Calculated properties

Au2InSn (P-3m1), 2 + 2 superlattice
functional: HSE
formation energy: -0.20 eV per atom

BaZn2Bi2 (I4/mmm)
functional: r²SCAN
formation energy: -0.45 eV per atom

TiNb2 (Cmcm)
functional: BLYP
density of states within about 0.4 eV of the Fermi level: 1.476 states/eV per atom

chalcopyrite AgAlS2
functional: SCAN
computed band gap: 2.43 eV
experiment: band gap 3.13 eV (single crystal, room-temperature gap)

L12-ordered CoPt3
functional: rVV10
formation energy: -0.04 eV per atom

ScCu2Ag2Sn (P-4m2), 2 + 2 superlattice
functional: PET-OMat-S (machine-learned potential)
remark: doubtful: it relaxed to a cell whose proportions differ from the given one's by over 8%
formation energy: -0.12 eV per atom

VWNi8 (Pmmm), 1 + 1 superlattice
functional: GGA-PBEsol
volume: 11.1 Å³ per atom

NbNi2 (Immm)
functional: r²SCAN
volume: 12.8 Å³ per atom